Calculated properties

With r2SCAN+rVV10, we obtain for In3B5N5As3 in P3m1, trigonal a mean atomic volume of 13 Å³ per atom.
Calculations on manganese rhodium cobalt germanide (MnRhCoGe) in F-43m, cubic with DFT (PBEsol) yield a mean atomic volume of 13 Å³ per atom.
With DFT-LDA, we obtain for the Sr-Al-Sn compound Sr3Al2Sn4 in C2/m, monoclinic a mean atomic volume of 28 Å³ per atom.
With HSE06+D3(BJ), we obtain for Al3Se2S in P3m1 a mean atomic volume of 23 Å³ per atom.
Calculations on In4Ga2N3As3 in P3m1 (+0.75% biaxial strain in the (0001) plane) with DFT (PBEsol) yield a mean atomic volume of 20 Å³ per atom.
Calculations on Ni4BSi in P4/mmm, tetragonal with DFT (PBEsol) yield a mean atomic volume of 11 Å³ per atom.
With DFT (PBEsol), we obtain for huntite-type Al3YB4O12 a mean atomic volume of 9 Å³ per atom. Experimentally, it has a volume of 9.02 Å³/atom (diffraction).
With MACE-MPA-0 (machine-learned potential), we obtain for W2Pd2AgAu in Imma a mean atomic volume of 16 Å³ per atom.
Calculations on chromium aluminum fluoride (CrAlF6) in Fm-3m, cubic with SevenNet-0 (machine-learned potential) yield a mean atomic volume of 13 Å³ per atom.
With rVV10, we obtain for graphite (carbon) in P63/mmc, hexagonal (ε_[1-100] = -0.75%, uniaxial) a mean atomic volume of 9 Å³ per atom. Experiment gives unstrained C (P63/mmc) a volume of 8.82 Å³/atom (diffraction).
Calculations on ScY2BN4 in Pmmm, orthorhombic with DFT (r2SCAN) yield a mean atomic volume of 12 Å³ per atom.
With hybrid DFT (HSE06), we obtain for In2ZrC in P63/mmc a mean atomic volume of 19 Å³ per atom.
With hybrid DFT (HSE06), we obtain for HgAg3KC6N6 in P312, trigonal a mean atomic volume of 22 Å³ per atom.
Calculations on ZrS in P4/nmm with vdW-DF3-opt2 yield a mean atomic volume of 18 Å³ per atom. In the lab, it shows a volume of 19.88 Å³/atom (diffraction).
With DFT (r2SCAN), we obtain for Zn5Se4Te in R3m, rhombohedral a mean atomic volume of 24 Å³ per atom.
Calculations on VZnGa in P63/mmc with OFR2 yield a mean atomic volume of 14 Å³ per atom.